Simulation summary

A (010) slab of potassium nitrate-IV (7.9 Å thick film) was studied in LDA, where its surface energy σ equals 0.36 J m-2.

A (110) slab of AlCuTi2 (Pmmm) (4.6 Å thick film) was studied in PBEsol (remark: doubtful: the cells may differ in a second way, such as a distortion that only some of them made, so their differences needn't come from the stated change), where its work function Φ equals 4.61 eV.

Within PBE, Co substituting for Si (next to 1 Ge and 3 Si) in SiGe (P-1) (1 in 16) (remark: doubtful: it includes the strain energy of another functional's geometry) is found to have a substitution energy of 1.32 eV.

Within MACE-MPA-0 (machine-learned potential), an O dopant on a C site (site 1 of 4) in C6HfNbTa4 (P2/m) (site fraction 1/12) is found to have a substitution energy of -1.95 eV.

ClCsHK (P4mm) was studied in PBEsol, where its lattice constant a equals 4.348 angstrom and its c equals 6.887 angstrom.

Within PBEsol, LaSi2NbO8 (I-4m2) is found to have a lattice constant a of 6.874 angstrom and a c of 5.987 angstrom.

The (010) surface of In2GaAsSb2 (Imm2) (13.3 Å film) was studied in MACE-MPA-0 (machine-learned potential), where its surface energy σ equals 0.38 J m-2.

Within PBEsol, WMoSi4 (Imma) is found to have a bulk modulus of 226 GPa.

A neutral Sn-on-Au antisite (next to 9 Au and 3 Sn) in Au5Sn (R32) (24-atom cell) was studied in PBEsol (remark: doubtful), where its density of electronic states g(E) within roughly 0.4 eV on either side of the Fermi level equals 0.280 states/eV per atom.

As on a lattice site in bcc indium (site fraction 1/32) was studied in PBE, where its lattice constant a equals 3.802 angstrom, its mean dopant–neighbour distance over the 8 closest atoms equals 3.075 angstrom and its relative change in mean atomic volume equals -0.656 %.

A S dopant on a Br site in AsBr2RbSn2 (P-6m2) (site fraction 1/8) was studied in PBE (remark: doubtful), where its total magnetic moment per cell equals 0.332 Bohr magnetons and its largest on-site spin moment equals 0.021 Bohr magnetons.

A neutral In interstitial in MgIn2Se4 (R-3m) (28-atom cell, from the pure elements) was studied in r2SCAN+rVV10 (remark: doubtful: it includes the strain energy of another functional's geometry), where its E_form equals 1.64 eV.

ilmenite-type NaNbO3 (R-3) was studied in SevenNet-0+D3(BJ) (machine-learned potential), where its mean atomic volume equals 13.0 Å^3/atom. In the lab, it shows a volume of 12.83 Å³/atom (diffraction).

cubic antiperovskite OPbSr3 was studied in PBEsol, where its formation energy per atom equals -1.53 eV/atom.

Within PBEsol, the (110) surface of ZrCd2 (I4/mmm) (11.0 Å film) is found to have a surface energy σ of 1.31 J m-2.

Nb4C3 (R-3m) was studied in PBE, where its density of electronic states g(E) within roughly 0.4 eV on either side of the Fermi level equals 0.347 states/eV per atom.

Within PBEsol, C6Hf5Nb (P-3m1) is found to have a density of electronic states g(E) within roughly 0.4 eV on either side of the Fermi level of 0.209 states/eV per atom.

Within MACE-MPA-0 (machine-learned potential), OS5Y4 (P2_12_12) is found to have a Hill shear modulus of 22.53 GPa, a Hill Young's modulus E_H of 61.14 GPa, a Γ-point frequency of the computational cell's topmost phonon branch of 400.6 cm-1 and an E_mix (ref. Y2O3 and Y2S3, both Pbcn) of 36.99 meV atom⁻¹.

A neutral Si vacancy (site 1 of 2) in Ge3N8Si3 (C2) (28-atom cell, chemical potentials of the pure elements) was studied in PBEsol, where its E_form equals 10.79 eV.

Within SevenNet-l3i5 (machine-learned potential), BiGaNi2 (Pmc2_1) is found to have a bulk modulus of 87 GPa.

Within r2SCAN, a neutral Cl vacancy in ClHPb (P6_3/mmc) (24-atom cell, chemical potentials of the pure elements) (remark: doubtful: it includes the strain energy of another functional's geometry) is found to have an E_form of 3.37 eV.

A P dopant on an O site (next to 1 Ga and 3 In) in GaInO4Zn (R3m) (site fraction 1/16) was studied in MACE-MPA-0 (machine-learned potential), where its substitution energy equals 5.54 eV.

millerite (NiS) (R3m) was studied in PBE, where its density of electronic states g(E) within roughly 0.4 eV on either side of the Fermi level equals 0.504 states/eV per atom.

HfZrGe2O8 (I-4) was studied in r2SCAN (remark: doubtful: it includes the strain energy of another functional's geometry), where its formation energy per atom equals -2.87 eV/atom.

hexagonal WO3 (P6/mmm) was studied in PBEsol, where its lattice constant a equals 7.392 angstrom and its c equals 3.801 angstrom. Measurements on it find a = 7.298, c = 3.899 Å (powder, diffraction).

Within LDA, a (100) slab of BiGaIrNi (Pmn2_1) (5.9 Å thick film) (remark: doubtful: it includes the strain energy of another functional's geometry) is found to have a surface energy σ of 1.47 J m-2.

Within r2SCAN, the (010) surface of Cd2Hg3Se2Te3 (Cm) (4.6 Å film) is found to have an E_vac − E_VBM of 5.50 eV.

A (0001) slab of A-type yttria (11.8 Å thick film) was studied in PBE, where its EA equals 2.19 eV. When Y2O3 (Ia-3) is measured, the electron affinity is 1.84 eV.

Within PET-OMat-S+D3(BJ) (machine-learned potential), CdClS2Sb (Pnma) is found to have a formation energy per atom of -0.75 eV/atom.

A (11-20) slab of Al4AsP3 (R3m) (9.8 Å thick film) was studied in PBE, where its surface energy σ equals 0.83 J m-2.

Within PBE, B4TiZr (Immm) is found to have a theoretical energy band gap of 0.00 eV.

A neutral Sn vacancy in Se4SnTa (P-3m1) (24-atom cell, chemical potentials of the pure elements) was studied in PBE (remark: doubtful: it includes the strain energy of another functional's geometry), where its E_form equals 2.85 eV.